DFT results

[r²SCAN] hexagonal CrB2 (10-13) surface (space group P6_3/mmc), non-spin-polarized: surface formation energy = 3.33 J m-2
[r²SCAN] CuRuSe4 (space group P21/c): formation energy per atom = -0.32 eV per atom
[Boltzmann equation in the hybrid HSE06] CaRuO4 (space group Pbcn): relative coherence contribution to the lattice thermal conductivity at room temperature (BTE, HSE06) = 17.14 %, mean relative phonon linewidth at room temperature (BTE, HSE06) = 3.59 %
[r²SCAN] Hf5ON4 (space group I4/m): volume per atom = 11.6 Å³/atom
[PBE0] cubic RaLuAcTiO6 (space group F-43m): formation energy per atom = -3.34 eV per atom
[r²SCAN] AlGe2Si2As (space group P3m1), (11-22) surface: surface formation energy = 1.25 J m-2
[r²SCAN] cubic Ca6Sn2NF (space group Fm-3m): volume per atom = 23.4 Å³/atom
[derived from AMSET without the carriers' screening of phonons (r²SCAN's bands fitted to HSE06's, with spin-orbit coupling), and from the phonons' Boltzmann equation (r²SCAN+rVV10)] cubic CdTe2 (space group Pa-3), temperature: 300: dimensionless figure of merit at 600 K, optimized over hole concentration, with the phonon thermal conductivity scaled from 300 K = 1.47
[r²SCAN] BaOs2Si2 (space group Pnma), (210) surface: surface formation energy = 1.06 J m-2
[r²SCAN] orthorhombic HoVB4 (space group Cmmm): volume per atom = 9.9 Å³/atom
[r²SCAN] orthorhombic MgMnV(BO3)2 (space group Pnn2): compression modulus = 141 GPa
[r²SCAN] hexagonal TlTiS2 (10-10) surface (space group P6_3/mmc): surface formation energy = 0.41 J m-2
[r²SCAN] trigonal Tm15H4O15F11 (space group P3m1) (remark: 4f moments left out): magnetization M = 0.00 μB per atom
[r²SCAN] orthorhombic Be2VN3 (space group Cmc2_1): compression modulus = 196 GPa
[r²SCAN] monoclinic PtSnO4 (space group C2/m): magnetization M = 0.00 μB per atom
[r²SCAN+rVV10] monoclinic RbTlCdSe3 (space group Cc), temperature: 300: maximum directional lattice thermal conductivity at room temperature from the Boltzmann transport equation with r2SCAN = 0.43 W m-1 K-1, average lattice thermal conductivity κ_L at room temperature without isotope scattering (Boltzmann transport equation, r2SCAN) = 0.37 W m-1 K-1, four-phonon scattering fraction for heat-carrying modes at room temperature from the Boltzmann transport equation with r2SCAN = 20.1 %, thermal-conductivity-weighted median phonon mean free path at room temperature from r2SCAN BTE calculations = 17.6 nm, lattice thermal conductivity along the a axis at room temperature from the Boltzmann transport equation with r2SCAN = 0.42 W m-1 K-1, lattice contribution to the thermal conductivity along b at room temperature (Boltzmann transport, r2SCAN meta-GGA) = 0.43 W m-1 K-1
[r²SCAN+rVV10] pyrite-type MgTe2 (space group Pa-3): volume per atom = 29.2 Å³/atom [expt.: volume 28.89 Å³/atom (diffraction)]
[AMSET (on HSE06's bands)] Tl2HgS4 (space group I-4), wavelength: 940, thickness: 800, diameter: 10, bias: 2.8, gap: HSE06, bands: hse06: electron mobility in the photodiode = 234.7 cm² V⁻¹ s⁻¹, hole mobility in the photodiode = 20.8 cm² V⁻¹ s⁻¹
[full matrix elements in PBEsol, on HSE06's bands] monoclinic CuAlTeSe (space group Cc), carriers: electrons: mobility of electrons from a full-matrix-element calculation = 1700 cm² V⁻¹ s⁻¹
[r²SCAN] cubic LiSc3Sb4 (space group Pm-3m): rigidity modulus = 18 GPa, Young's modulus of elasticity = 50 GPa
[r²SCAN+rVV10] RbCdCl3 (space group Pnma): rigidity modulus = 12 GPa, Young's modulus of elasticity = 32 GPa
[r²SCAN+rVV10] monoclinic K12Pr10Se3S20 (space group P2): rigidity modulus = 25 GPa, Young's modulus of elasticity = 63 GPa
[GGA-PBEsol] tetragonal Sc2HfAu6 (110) surface (space group I4/mmm): workfunction = 4.43 eV
[r²SCAN] tetragonal HfGeVN4 (space group P4_122): formation energy per atom = -0.95 eV per atom
[r²SCAN] trigonal LaSnSbO6 (space group P312): formation energy per atom = -2.35 eV per atom
[r²SCAN] cubic TiVTc2 (space group Fm-3m), spin-orbit: if heavy: electrical resistivity due to phonon scattering at room temperature in the direction of highest conductivity (r²SCAN plus any spin-orbit coupling correction) = 9.04 μΩ cm, ρ_max/ρ_min over directions (r2SCAN, SOC-corrected where applicable) = 1.00, phonon-limited electrical resistivity at 77 K from the Ziman formula = 0.87 μΩ cm, r2SCAN phonon-limited temperature coefficient of resistivity α at room temperature with any correction for spin-orbit coupling = 0.390 % per K, Drude relaxation time at room temperature (r2SCAN, with any spin-orbit correction) = 11.6 fs, unscreened plasma frequency (r2SCAN, spin-orbit corrected where applicable) = 6.83 eV
[strained cells' levels (r²SCAN, without spin-orbit coupling)] triclinic Rh3IrS6 (space group P-1), temperature: 900, bands: hse06, carriers: holes, doping: 19: deformation potential constant for holes = 2.4 eV
[optB86b-vdW] monoclinic Li3ScTiV3Co5Ge5 (space group Cm): volume per atom = 12.8 Å³/atom
[r²SCAN] cubic LiMgAg6 (space group Fm-3m), spin-orbit: if heavy: r2SCAN square-wire resistivity ρ (w = 8 nm, T = 300 K, any SOC correction included) = 14.5 μΩ cm
[Boltzmann equation in r²SCAN] La2Be2GeO7 (space group P-421m), temperature: 300: κ_l,avg (300 K, phonon BTE, r2SCAN) = 7.01 W m-1 K-1, κ_lat along the lowest-conductivity axis (T = 300 K, r²SCAN) = 6.90 W m-1 K-1, r2SCAN Boltzmann-transport lattice thermal conductivity anisotropy (highest/lowest direction) at room temperature = 1.06, average phonon broadening relative to mode frequency at room temperature from the BTE with the r2SCAN functional = 1.97 %, coherence fraction κ_C/(κ_P + κ_C) at room temperature from r2SCAN BTE calculations = 5.67 %
[r²SCAN+rVV10] tetragonal YPtSe (space group P4/nmm): volume per atom = 21.2 Å³/atom
[Boltzmann equation in the hybrid HSE06] monoclinic Ga2O3: relative coherence contribution to the lattice thermal conductivity at room temperature (BTE, HSE06) = 2.00 %, κ_ph anisotropy ratio (max/min, 300 K, HSE06-BTE) = 1.65, κ_L along the lowest-κ_L direction (HSE06, 300 K) = 12.6 W m-1 K-1, mean relative phonon linewidth at room temperature (BTE, HSE06) = 1.42 %, mean phonon thermal conductivity at room temperature from Boltzmann transport with the HSE06 hybrid functional = 16.45 W m-1 K-1 [expt.: thermal conductivity 0.2 W/(cm K) (β)]